Sr5TlGe2 (I4/mcm) by DFT-r2SCAN => ρ 4.66 g/cc, cohesive energy of the solid 2.94 eV per atom
monoclinic TaO2(OCN) (P21, monoclinic) by rev-vdW-DF2 => ΔH_f -1.76 eV per atom
rhombohedral MgHfF6 (R-3, rhombohedral) by DFT-HSE06 => theoretical direct band gap 9.91 eV
CrB-type HfAl by DFT-PBEsol => ΔH_f -0.40 eV per atom; vs lab value: formation enthalpy -79.79 kJ/mol (direct synthesis calorimetry)